When dicobalt boride (I4/mcm, no. 140) is calculated with PBEsol, the cell length a is 4.901 Å and the c is 4.186 Å. Experiment gives it a = 5.02, c = 4.22 Å (tetragonal CuAl2-type).